Calculated properties

[PBEsol] RbAuO2 (Cmcm): atomic volume = 21.5 Å3/atom [experiment: volume = 20.89 Å³/atom (diffraction)]
[MACE-MPA-0 (machine-learned potential)] Li6As2O6SeS (R3) (remark: doubtful: it relaxed to a cell whose proportions differ from the given one's by over 8%): compression modulus = 28 GPa
[r2SCAN+D3(BJ)] InGaSe2 (R3m): hole conductivity effective mass (directional harmonic mean) = 0.303 mₑ
[GLLB-SC] Ba3CaSe4 (Pm-3m, no. 221): hole conductivity effective mass (directional harmonic mean) = 0.545 mₑ
[PBEsol+SOC] TiZnZr2 (P4/mmm, no. 123): near-Fermi-level density of states (DOS, window half-width ≈ 0.2 eV) = 1.248 states/eV per atom, mean Fermi speed = 2.552 10⁵ m/s
[HISS] AlCu2GaZr2 (P-6m2, no. 187): near-Fermi-level density of states (DOS, window half-width ≈ 0.2 eV) = 0.519 states/eV per atom
[PBEsol] Ag5Sn (P-62m, no. 189), -2% biaxial strain in the (0001) plane: computed VBM–CBM gap = 0.00 eV
[PET-OMAD-S+D3(BJ) (machine-learned potential)] H2HfTe (R-3m, no. 166) (remark: without LO-TO splitting): highest optical phonon frequency at Γ = 1328 1/cm
[rVV10] SnPtS2Te2 (P2/m) (remark: doubtful: it relaxed to a cell whose proportions differ from the given one's by over 8%): formation energy per atom = -0.36 eV per atom
[HSE06] wurtzite-derived MoN4Zn3, -3% biaxial strain in the (001) plane: computed E_g^dir = 3.545 eV
[HISS] Cd3O4Zn (P-43m, no. 215), +1% biaxial strain in the (110) plane: computed E_g^dir = 2.007 eV, E_strained − E_unstrained = 1.524 meV/atom, ⟨σ_∥⟩ (tension positive) = 1.661 GPa [experiment: unstrained Cd3O4Zn (alloy, Fm-3m): optical gap = 2.8 eV]
[PBEsol+SOC] As2Co2Sr (I4/mmm, no. 139): net magnetic moment μ = 0.23 μB/atom